hcp Gd by DFT (PBE) (remark: in its own antiferromagnetic order) => magnetic moment per atom 0.00 μ_B/atom [observed: saturation moment per atom 7.63 μB (low-temperature saturation magnetization)]
rock-salt IK by PBE+D3 => shear modulus of a randomly oriented polycrystal 6.48 GPa, Young's modulus of a randomly oriented polycrystal 16.7 GPa, Poisson's ratio of a randomly oriented polycrystal 0.287, elastic tensor component C11 33.6 GPa, elastic tensor component C12 2.8 GPa, elastic tensor component C13 2.8 GPa [observed: shear modulus 6.2 GPa (cubic), Young's modulus 15 GPa (polycrystal, 298 K), Poisson's ratio 0.265 (298.15 K), C11 26.7 GPa (adiabatic), C12 4.36 GPa (NaCl type, single crystal, 298 K, adiabatic)]
Tl6SeI4 in P4/mnc by r2SCAN meta-GGA => mean atomic volume 39.0 Å³ per atom [observed: volume 37.04 Å³/atom (diffraction)]
ClLiO4 in No. 62 by optB86b-vdW => mean atomic volume 11.8 Å³ per atom [observed: volume 12.05 Å³/atom (diffraction)]
K2O3Si in No. 14 by AM05 (remark: it relaxed far from the starting structure) => calculated minimum vertical gap between the valence and conduction bands 3.98 eV
Al3Pd2Sm in No. 191 by RPBE => mean atomic volume 18.5 Å³ per atom [observed: volume 17.76 Å³/atom (diffraction)]
GdPdBi in F-43m by DFT-LDA => cell length a 6.598 Å [observed: a = 6.68 Å (single crystal, XRD on crystal facets)]
chalcopyrite CuGaS2 in No. 122 by DFT (PBE) => E_f -0.58 eV/atom
Cr2O3 in R-3c by r²SCAN+D4, with HSE06's ε∞ => total (electronic + ionic) dielectric constant 10.2 [observed: static permittivity 12]
F4OW in No. 2 by rev-vdW-DF2 => mean atomic volume 14.9 Å³ per atom [observed: F4OW (C2/m): volume 14.86 Å³/atom (diffraction)]
rutile (O2Ti) by rVV10 => cell length a 4.648 Å, unit-cell parameter c 2.982 Å [observed: a = 4.58 Å (rutile)]
B3Cd4O10Y in No. 8 by DFT (PBEsol) => calculated minimum vertical gap between the valence and conduction bands 2.20 eV